DFT results

Compound	Symmetry	Method	Remark	Atomic volume [Å^3/atom]	measured
SnSrH6	R-3	r²SCAN-L	-	11.3	-
HfTe4	P4/mcc	HISS	-	31.5	-
Mg3V2O8	R-3m	HISS	-	10.8	-
SnZn2Mg2SiO8	C2/m	SevenNet-0 (machine-learned potential)	-	11.2	-
BeHg4Se3Te2	Imm2	DFT-r2SCAN	-	29.1	-
Mg3H4Si2O9	P31m	r²SCAN+D3(BJ)	-	9.7	volume 9.95 Å³/atom (diffraction)
Ir2VTiSc	I-4m2	DFT-PBEsol	doubtful: it relaxed to a cell whose proportions differ from the given one's by over 8%	17.4	-
AgBSe2	I-42d	DFT-PBEsol	-	18.6	-
ZrIBr2	Cmcm	r²SCAN+D3(BJ)	-	33.7	-
CuCoCa2O4	Cmmm	DFT-PBEsol	-	11.7	-
Pd9WMg2	P4/mmm	DFT-HSE06	-	15.1	-
In2CuSbSe2	F222	PET-MAD-S 1.6 (machine-learned potential)	-	27.8	-
K5H3F2	C2/m	DFT-r2SCAN	-	20.7	-
SnC2N4	Pn-3m	DFT-PBEsol	-	27.7	-
V2Sn2PtSe10	Cm	rVV10	doubtful	23.9	-
CuMoTi6	I4/mmm	EAM (force field)	doubtful: it relaxed to a cell whose proportions differ from the given one's by over 8%	16.8	-
BaPbSrBN3	I4/mmm	DFT-r2SCAN	-	19.0	-
tungsten (W)	Pm-3n	CHGNet 0.3.0 (machine-learned potential)	-	16.5	volume 16.42 Å³/atom (diffraction)
Zn2Ag3CuGe2Se8	C2	PET-OMat-S (machine-learned potential)	-	24.9	-
Al8Ru3FeNi4La4	I-42m	DFT-PBEsol	-	17.7	-
MoRu3	P63/mmc	DFT-r2SCAN	-	14.0	-
Zn4La	Cmcm	SevenNet-l3i5 (machine-learned potential)	doubtful	19.9	volume 20.01 Å³/atom (296 K, diffraction)
PtCoZr4	I422	r²SCAN+rVV10	-	19.1	-
SnZrHf	Pnma	DFT-r2SCAN	-	21.9	-
Hf3Te	I-4	optPBE-vdW	-	22.4	-
BeO	P42/mnm	DFT-r2SCAN	-	7.1	volume 6.97 Å³/atom (diffraction)
beta-tungsten monoboride	Cmcm	DFT-r2SCAN	-	10.3	WB (I41/amd): volume 10.27 Å³/atom (diffraction)
Sb2H8IBr	P4mm	vdW-DF3-opt1	-	15.7	-
Hg2Nb3	I4/mmm	r²SCAN+SOC	-	19.0	-
copper aluminum diselenide (CuAlSe2)	R3m	DFT-r2SCAN	-	21.8	CuAlSe2 (I-42d): volume 21.54 Å³/atom (diffraction)
Mn4Fe8CoNi	C2	DFT-r2SCAN	-	12.6	-
Ta4HfN4	I4/m	DFT-r2SCAN	-	11.8	-